Simulation summary

crystal & space group & system & theory & remark & result & measured \\
\hline
ZrSi$_3$CGe$_3$ & Pmm2, no. 25 & - & PET-OMat-S (machine-learned potential) & - & formation energy 0.09 eV per atom & - \\
Al$_2$GaSbAs$_2$ & I-4m2, no. 119 & pressure: 4 GPa & PBE & - & change in volume -5.852 % & - \\
sinoite (disilicon dinitride oxide) & - & +3% (001) biaxial strain & PBEsol & - & volume 12.6 Å³ per atom & unstrained Si2N2O (Cmc21): volume = 11.81 Å³/atom (diffraction) \\
SnZrBa$_2$O$_6$ & P4/mmm, no. 123 & - & PBEsol & - & bulk modulus 158 GPa & - \\
Ge$_3$Si$_3$N$_8$ & C2, no. 5 & - & MACE-MPA-0 (machine-learned potential) & - & shear modulus (Hill average) 116.8 GPa; Young's modulus (Hill average) 295.6 GPa; Poisson's ratio (Hill average) 0.266; Vickers hardness (empirical estimate) 17.63 GPa; longitudinal speed of sound in a polycrystal 8.939 km/s; transverse speed of sound in a polycrystal 5.048 km/s & - \\
BaCaTi2O6 & I-42m & - & r²SCAN & - & volume 12.0 Å³ per atom & - \\
ferroelectric orthorhombic zirconia & - & - & PET-OMAD-S (machine-learned potential) & - & volume 11.2 Å³ per atom & volume = 11.28 Å³/atom (diffraction) \\
CdMgSSe & Pmm2, no. 25 & - & PET-OMat-S (machine-learned potential) & - & shear modulus (Hill average) 16.62 GPa; Young's modulus (Hill average) 44.79 GPa; Poisson's ratio (Hill average) 0.347; longitudinal speed of sound in a polycrystal 4.270 km/s; transverse speed of sound in a polycrystal 2.066 km/s; elastic Debye temperature 232.2 K & - \\
PbZnAg$_2$S$_4$ & I-42m, no. 121 & +2.4% (100) biaxial strain & PBE & doubtful & density of states within about 0.2 eV of the Fermi level 0.251 states/eV per atom & - \\
SnTiCa$_2$O$_6$ & P4/mmm, no. 123 & - & PBEsol & - & formation energy -2.69 eV per atom & - \\
In2NP & R3m & - & PBE & - & volume 21.0 Å³ per atom & - \\
Mo$_3$WS$_2$Se$_6$ & Cm, no. 8 & - & r2SCAN+D3(BJ) & - & shortest distance from S to its first shell of neighbours 2.401 Å; longest distance from S to its first shell of neighbours 2.411 Å & - \\